Task: estimate the GGA-PBE result for the (010) surface of N3 Nb1 Ta2 (space group Amm2) (5.9-Å-thick slab).
Answer: work function φ 4.3 eV

Task: estimate the BLYP+D3(BJ) result for B_Al⁰ (site 2 of 2) in Al1 B1 In1 N3 (space group Cm) (cell size N_atoms = 36).
Answer: theoretical largest energy gap near the Fermi level 0.966 eV and theoretical ε(lowest unoccupied) − ε(highest occupied) 0.966 eV

Q: What does r2SCAN meta-GGA give for Te substituting for Sb (next to 2 Al and 2 Ga) in Ga3AlP2Sb2 (space group Cm) (1 in 8)?
A: The a-axis lattice constant is 15.12 Å, the lattice parameter b is 4.132 Å, the c is 7.085 Å, the average bond length at the dopant site (4 nearest neighbors) is 2.711 Å and the volume change per atom is 0.469 %.

Q: What does r2SCANh give for V_Cl⁰ in hexagonal LaCl₃ (cell size N_atoms = 24)?
A: The theoretical largest energy gap near the Fermi level is 4.127 eV, the theoretical ε(lowest unoccupied) − ε(highest occupied) is 1.237 eV, the net magnetic moment of the simulation cell (spin only) is 1 Bohr magnetons and the largest single-site spin moment (m_max) is 0.117 Bohr magnetons.
When undoped LaCl3 (P63/m) is measured, the optical gap is 6.53 eV (10 K, luminescence excitation spectrum).

Q: What does SevenNet-0 (machine-learned potential) give for a neutral Ti-on-Mg antisite (site 2 of 2) in Mg2TiGeO6 (space group R3) (40-atom cell, from the pure elements)?
A: The defect formation energy is 0.6 eV.

Task: estimate the SevenNet-0+D3(BJ) (machine-learned potential) result for O12 Si3 Sn2 Ti1 (space group P2).
Answer: S-wave velocity of the polycrystalline material 2.133 km s⁻¹ and Debye characteristic temperature from elastic data 284.5 K

Task: estimate the GGA-PBEsol result for Zn substituting for Ni in IrCo2NiAl4 (space group P4/mmm) (1 in 4) (remark: doubtful).
Answer: net magnetic moment of the simulation cell (spin only) 3.611 Bohr magnetons

Q: What does PBE+D3(BJ) give for β-TiCl3 (space group P63/mcm)?
A: The a-axis lattice constant is 6.204 Å and the c is 5.640 Å.
In experiments on it, a = 6.27, c = 5.82 Å (β, X-ray diffraction).

Task: estimate the GGA-PBEsol result for MgZn3SnSiO8 (space group R3m).
Answer: formation energy -1.9 eV/atom

Task: estimate the GGA-PBEsol result for a (110) film of Cu (roughly 9 Å in thickness, outermost Cu sites occupied by Ni).
Answer: mean nearest-neighbor separation 2.408 Å, vertical distance between the top and bottom atoms 7.235 Å and separation between a replacement atom and the closest atom in the rest of the thin film 2.376 Å

Task: estimate the GGA-PBEsol result for the (001) surface of rock salt ZrN (15.9-Å-thick slab).
Answer: γ_surf 1.6 J m-2

Task: estimate the WC result for Pd_Se⁰ (next to 2 Pd and 2 Ta) in a sheet of Pd1 Se5 Ta2 (cell size N_atoms = 32) (remark: doubtful).
Answer: work function φ 5.0 eV

Task: estimate the vdW-DF2 result for a sheet of ε-GaTe (number of layers: 2) (remark: doubtful).
Answer: ionization potential 5.0 eV
In the lab, GaTe (C2/m) shows an ionisation energy of 4.95 eV.

Q: What does GGA-PBE give for hexagonal La₂O₃ (space group P3̄m1)?
A: The average volume per atom is 17 Å³/atom.
As measured, La2O3 (Ia-3) has a volume of 18.62 Å³/atom (diffraction).

Q: What does GGA-PBE give for O8 Sn3 Zr1 (space group I4̄2m)?
A: The maximum phonon frequency at Γ (simulation cell) is 689.2 cm⁻¹.

Task: estimate the MEAM (force field) result for Cu4 Pt1 (space group R3̄m).
Answer: bulk modulus 167 GPa